Calculations on MgAu2S4 (space group I41/a) with r2SCAN yield a theoretical minimum vertical band gap of 1.157 eV. Calculations on ScInW2O8 (space group P-3m1) with GW (G₀W₀@r2SCAN) yield a theoretical minimum vertical band gap of 6.750 eV. With HSE06, we obtain for Al₄P₃Sb (space group Amm2, no. 38) a theoretical minimum vertical band gap of 1.145 eV. Calculations on Al₄P₃As (space group P4̄m2, no. 115) with TASK yield a theoretical minimum vertical band gap of 2.397 eV. With HSE06, we obtain for MgZnHfTiN₄ (space group P2/m, no. 10) (+2.4% (001) biaxial strain) a theoretical minimum vertical band gap of 1.809 eV. With PBEsol, we obtain for RbLiSnCl6 (space group P312) (at 3 GPa) a theoretical minimum vertical band gap of 2.989 eV. Calculations on Mg₂Cd₃Se₅ (space group I4̄m2, no. 119) (+0.5% (001) biaxial strain) with r2SCAN yield a theoretical minimum vertical band gap of 1.799 eV. With HSE06, we obtain for CaH4O2BrCl (space group Imm2) a theoretical minimum vertical band gap of 6.210 eV. With HSE12, we obtain for MgZn₂S₃ (space group P3m1, no. 156) (external pressure of 1 GPa) a theoretical minimum vertical band gap of 3.994 eV. In experiments on Y2O3 (Ia-3), the optical gap is 5.61 eV (polycrystal, Tauc analysis of the UV absorption edge). With HSE12, we obtain for A-type Y₂O₃ a theoretical minimum vertical band gap of 6.583 eV. As measured, unstrained PtS (P42/mmc) has an optical gap of 0.8 eV (300 K, direct). With HSE06, we obtain for PtS (space group P42/m) (+1.5% biaxial strain in the (001) plane, other dimensions held) a theoretical minimum vertical band gap of 1.242 eV, a strain energy per atom of 8.240 meV per atom and an average in-plane normal stress (+ tensile, − compressive) of 4.985 GPa. Calculations on Si₂STeSe₂ (space group Cm, no. 8) with HSE06+D3(BJ) yield a theoretical minimum vertical band gap of 2.341 eV.